Simulation summary

Compound & Space group & System & Method & Average volume per atom [A^3/atom] & measured \\
\hline
Ba$_2$Cu$_2$STe$_2$ & C2/m, monoclinic & - & PET-OMAD-S (machine-learned potential) & 26.7 & - \\
Ta$_3$Pt$_4$Cu & Pmmm, orthorhombic & - & SG4 & 15.3 & - \\
CdTe (cadmium telluride) & - & -1% (110) biaxial strain & DFT (PBEsol) & 33.8 & unstrained CdTe (F-43m): volume 34.01 Å³/atom (diffraction) \\
Zr$_8$Pt$_2$AgAu & I4/mmm, tetragonal & - & SOGGA & 19.9 & - \\
TaRuAs & F-43m & - & DFT (LDA) & 16.8 & - \\
In$_7$N$_3$Sb$_4$ & R3, rhombohedral & 2 GPa & PET-OMAD-S (machine-learned potential) & 23.5 & - \\
cubic KRb2P (potassium rubidium phosphide) & #225 & - & hybrid DFT (HSE06) & 35.3 & - \\
BiSbO4 & P1 & - & DFT (r2SCAN) & 13.6 & BiSbO4 (C2/c): volume 12.86 Å³/atom (293 K, diffraction) \\
AgI & Cmme & - & HSE06+D3(BJ) & 32.9 & AgI (P6mm): volume 34.45 Å³/atom (diffraction) \\
Be$_2$Hg$_2$STe$_3$ & Pmm2, orthorhombic & -3% (001) biaxial strain & PET-OMAD-S+D3(BJ) (machine-learned potential) & 24.0 & - \\
Zn2BiSbO6 & R-3 & - & DFT (LDA) & 13.0 & - \\
Pd$_{10}$ZnIn & C2/m, monoclinic & - & MACE-MPA-0 (machine-learned potential) & 15.7 & - \\
ZnAu & R$\bar{3}$m, rhombohedral & SL with (m, n) = (4, 4) & DFT (r2SCAN) & 16.1 & ZnAu (Pm-3m): volume 15.58 Å³/atom (diffraction) \\
Cd2Hg2SeS3 & C2 & - & hybrid DFT (HSE06) & 26.6 & - \\
SnPbSi2O8 & C2/m & - & DFT (PBEsol) & 10.3 & - \\
Cs$_2$CaTeS & Ima2, orthorhombic & - & DFT (PBEsol) & 42.3 & - \\
Sc4PtIr3 & I4/mmm & - & PET-OMat-S (machine-learned potential) & 17.1 & - \\
YScIn$_2$N$_4$ & R$\bar{3}$m, rhombohedral & +1.6% [0001] uniaxial strain & DFT (PBEsol) & 12.7 & - \\
Mo$_2$Si$_3$C$_5$ & R3m, rhombohedral & - & DFT (PBEsol) & 11.2 & - \\
MnRh$_2$Al$_3$ & P4/mmm, tetragonal & +1.5% (001) biaxial strain & DFT (r2SCAN) & 13.5 & - \\
CaHOF & Pmn2$_1$, orthorhombic & - & SevenNet-0 (machine-learned potential) & 12.6 & - \\
Ti$_2$Fe & Cmcm, orthorhombic & - & DFT (PBEsol) & 13.7 & - \\
Nb2VMo & F-43m & - & PET-OMAD-S (machine-learned potential) & 15.8 & - \\
HfNiP & P$\bar{6}$m2, hexagonal & +1.2% (0001) biaxial strain & r2SCAN+SOC & 14.5 & - \\